DFT-PBE run on EuSrSeTe [R3m, #160] finished: a = 4.527 Å, cell parameter along the c axis = 22.33 Å, density = 5.607 g/cm³, ⟨d_NN⟩ = 3.162 Å, minimum first-shell coordination distance d_min of Sr = 3.171 Å, largest Sr–ligand distance in the first coordination shell = 3.308 Å
DFT (LDA) run on defect chalcopyrite CdAl2Te4, -1.5% biaxial strain in the (001) plane finished: a = 5.952 Å, cell parameter along the c axis = 11.88 Å, density = 5.341 g/cm³, ⟨d_NN⟩ = 2.629 Å, minimum first-shell coordination distance d_min of Al = 2.605 Å, largest Al–ligand distance in the first coordination shell = 2.619 Å; vs experiment: unstrained CdAl2Te4 (I-4): a = 6.011, c = 12.21 Å (powder); unstrained CdAl2Te4 (defect chalcopyrite, I-4): density = 5.1 g/cm³ (structure assignment uncertain)
DFT (LDA) run on GaAlP2 [P3m1], at 20 GPa finished: a = 3.617 Å, cell parameter along the c axis = 5.994 Å, density = 3.880 g/cm³, ⟨d_NN⟩ = 2.223 Å
DFT-PBEsol run on Cs4P3Cl3 [Cm, #8] finished: a = 9.911 Å, unit cell dimension b = 8.634 Å, cell parameter along the c axis = 9.389 Å, density = 3.148 g/cm³, ⟨d_NN⟩ = 2.963 Å, ∠(a, c) of the conventional cell = 106.3 °
DFT-PBEsol run on Ta3Ni3GeSi2 [P-62m, #189], at 12 GPa finished: a = 6.065 Å, cell parameter along the c axis = 3.641 Å, density = 12.14 g/cm³, ⟨d_NN⟩ = 2.398 Å, average distance from the Ta site to its 15 nearest neighbors = 2.819 Å
PBE+U run on Eu-Re-Zn compound Eu5Re3Zn2 [I213, #199] finished: a = 10.10 Å
DFT-PBEsol run on Se2MoO9 [Cmmm], at 9 GPa finished: a = 6.735 Å, unit cell dimension b = 12.12 Å, cell parameter along the c axis = 3.621 Å, density = 4.469 g/cm³, ⟨d_NN⟩ = 1.782 Å, minimum first-shell coordination distance d_min of Se = 1.755 Å
DFT-PBE run on WGeSi [I4mm, #107], +0.5% biaxial strain in the (001) plane finished: a = 3.302 Å, cell parameter along the c axis = 8.065 Å, density = 10.75 g/cm³, ⟨d_NN⟩ = 2.647 Å, minimum first-shell coordination distance d_min of W = 2.661 Å, largest W–ligand distance in the first coordination shell = 2.756 Å
DFT-PBE run on GeSiN2O [P21] finished: a = 5.410 Å, unit cell dimension b = 5.027 Å, cell parameter along the c axis = 5.429 Å, density = 3.644 g/cm³, ⟨d_NN⟩ = 1.707 Å, ∠(a, c) of the conventional cell = 116.7 °
PBE+U run on Ba4MnCoO6 [Cc] finished: a = 5.924 Å, unit cell dimension b = 11.59 Å, cell parameter along the c axis = 12.67 Å, ∠(a, c) of the conventional cell = 93.50 °
DFT-PBE run on Fe-Co compound FeCo9 [P-6m2, #187], at 1.5 GPa finished: a = 2.484 Å, cell parameter along the c axis = 20.24 Å, density = 9.003 g/cm³, ⟨d_NN⟩ = 2.465 Å, minimum first-shell coordination distance d_min of Co = 2.459 Å, largest Co–ligand distance in the first coordination shell = 2.541 Å
DFT-PBE run on In5PAs2Sb2 [R3m, #160], at 1 GPa finished: a = 4.434 Å, cell parameter along the c axis = 54.45 Å, density = 5.365 g/cm³, ⟨d_NN⟩ = 2.683 Å, minimum first-shell coordination distance d_min of In = 2.562 Å, largest In–ligand distance in the first coordination shell = 2.847 Å
DFT-PBEsol run on ordered Mg0.75Cd0.25O [Cm, #8], at 2 GPa finished: a = 10.68 Å, unit cell dimension b = 3.558 Å, cell parameter along the c axis = 10.72 Å, density = 4.292 g/cm³, ⟨d_NN⟩ = 2.047 Å, minimum first-shell coordination distance d_min of Cd = 2.135 Å
DFT-PBEsol run on chromium manganese nickel arsenide CrMnNi2As2 [P-62m, #189], +1% biaxial strain in the (0001) plane finished: a = 6.157 Å, cell parameter along the c axis = 7.060 Å, density = 8.041 g/cm³, ⟨d_NN⟩ = 2.386 Å, minimum first-shell coordination distance d_min of Mn = 2.501 Å, largest Mn–ligand distance in the first coordination shell = 2.800 Å
DFT-PBEsol run on Bi2SbAsSe3Te3, two-dimensional (2D) nanosheet finished: a = 4.105 Å, unit cell dimension b = 7.133 Å, ⟨d_NN⟩ = 2.816 Å, thickness excluding van der Waals radii = 7.298 Å
DFT-PBEsol run on TaNb2VO10 [Pm], -0.5% uniaxial strain along [100] finished: a = 3.905 Å, unit cell dimension b = 3.774 Å, cell parameter along the c axis = 12.66 Å, density = 5.139 g/cm³, ⟨d_NN⟩ = 1.829 Å, minimum first-shell coordination distance d_min of Ta = 1.867 Å
PBE+U run on sodium manganese lead oxide NaMnPbO4 [Cmcm, #63] finished: a = 6.163 Å, unit cell dimension b = 9.649 Å, cell parameter along the c axis = 7.415 Å
DFT-PBEsol run on barium cadmium phosphide BaCd2P2 [P-3m1, #164] finished: a = 4.374 Å, cell parameter along the c axis = 7.470 Å, density = 5.690 g/cm³, ⟨d_NN⟩ = 2.755 Å; vs experiment: a = 4.402 Å (powder, Guinier X-ray diffraction)
DFT-PBE run on FeMn2CSn [P4/mmm, #123] finished: a = 3.882 Å, cell parameter along the c axis = 3.891 Å, density = 8.393 g/cm³, ⟨d_NN⟩ = 2.103 Å
DFT-PBEsol run on rock-salt TaC [Fm-3m] finished: a = 4.443 Å, density = 14.61 g/cm³, ⟨d_NN⟩ = 2.222 Å; vs experiment: a = 4.454 Å (diffraction), density = 14.5 g/cm³ (fcc)
DFT-PBEsol run on L10 FePd [P4/mmm], spins alternating (001) planes finished: a = 2.692 Å, cell parameter along the c axis = 3.637 Å, density = 10.23 g/cm³, ⟨d_NN⟩ = 2.632 Å; vs experiment: FePd (L1_0, P4/mmm): a = 2.73, c = 3.73 Å (small primitive tetragonal cell)
r2SCAN+D3(BJ) run on arsenic pentafluoride [P63/mmc, #194] (remark: doubtful) finished: a = 5.575 Å, cell parameter along the c axis = 6.136 Å; vs experiment: a = 5.765, c = 6.419 Å (hexagonal)
DFT-PBE run on SnGeSi2O8 [C2, #5], -2.4% biaxial strain in the (100) plane finished: a = 7.365 Å, unit cell dimension b = 7.092 Å, cell parameter along the c axis = 7.181 Å, density = 3.325 g/cm³, ⟨d_NN⟩ = 1.674 Å, minimum first-shell coordination distance d_min of Si = 1.636 Å
DFT-PBE run on barium lead tin oxide Ba4PbSn5O15 [P4/mmm, #123] finished: a = 4.177 Å, cell parameter along the c axis = 20.87 Å, density = 7.251 g/cm³, ⟨d_NN⟩ = 2.257 Å, minimum first-shell coordination distance d_min of Sn = 2.049 Å, largest Sn–ligand distance in the first coordination shell = 2.098 Å
DFT-PBE run on pre-perovskite lead titanate, +3% biaxial strain in the (001) plane finished: a = 13.06 Å, cell parameter along the c axis = 3.743 Å, density = 6.306 g/cm³, ⟨d_NN⟩ = 1.932 Å, minimum first-shell coordination distance d_min of O = 1.788 Å, largest O–ligand distance in the first coordination shell = 1.949 Å; vs experiment: unstrained PbTiO3 (P4mm): density = 7.9 g/cm³ (single crystal); unstrained PbTiO3 (I4/m): a = 12.385, c = 3.82 Å (293 K, diffraction)
DFT-PBEsol run on strontium calcium titanium oxide Sr2CaTi3O9 [P4/mmm, #123], at 1.5 GPa finished: a = 3.869 Å, cell parameter along the c axis = 11.60 Å, density = 4.808 g/cm³, ⟨d_NN⟩ = 2.088 Å, minimum first-shell coordination distance d_min of Sr = 2.736 Å, largest Sr–ligand distance in the first coordination shell = 2.758 Å
DFT-PBE run on hafnium zirconium nitride HfZr5N6 [P-6m2, #187] finished: a = 3.185 Å, cell parameter along the c axis = 16.47 Å, density = 8.246 g/cm³, ⟨d_NN⟩ = 2.290 Å, minimum first-shell coordination distance d_min of N = 2.276 Å, largest N–ligand distance in the first coordination shell = 2.307 Å
DFT (r2SCAN) run on ScInGa2Al2N6 [Cm, #8], +0.5% biaxial strain in the (100) plane finished: a = 11.89 Å, unit cell dimension b = 3.287 Å, cell parameter along the c axis = 7.810 Å, density = 4.919 g/cm³, ⟨d_NN⟩ = 1.948 Å, minimum first-shell coordination distance d_min of Ga = 1.915 Å
DFT-PBE run on lead tin selenide Pb4SnSe5 [I4/mmm, #139], +1% biaxial strain in the (001) plane finished: a = 4.420 Å, cell parameter along the c axis = 30.88 Å, density = 7.388 g/cm³, ⟨d_NN⟩ = 3.066 Å, minimum first-shell coordination distance d_min of Pb = 3.067 Å, largest Pb–ligand distance in the first coordination shell = 3.135 Å
DFT-PBEsol run on SnSiS2Se2, two-dimensional (2D) nanosheet finished: a = 3.541 Å, unit cell dimension b = 6.182 Å, ⟨d_NN⟩ = 2.429 Å, thickness excluding van der Waals radii = 2.949 Å, minimum first-shell coordination distance d_min of Sn = 2.562 Å, largest Sn–ligand distance in the first coordination shell = 2.652 Å
DFT (LDA) run on ordered Sn0.5Ge0.5Te [Cm, #8] finished: a = 7.465 Å, unit cell dimension b = 4.272 Å, cell parameter along the c axis = 7.431 Å, density = 6.634 g/cm³, ⟨d_NN⟩ = 2.901 Å, ∠(a, c) of the conventional cell = 109.3 °
DFT-PBEsol run on magnesium zinc oxide Mg5ZnO6 [Cmmm, #65] finished: a = 4.221 Å, unit cell dimension b = 12.67 Å, cell parameter along the c axis = 4.221 Å, density = 4.163 g/cm³, ⟨d_NN⟩ = 2.102 Å, minimum first-shell coordination distance d_min of Mg = 2.094 Å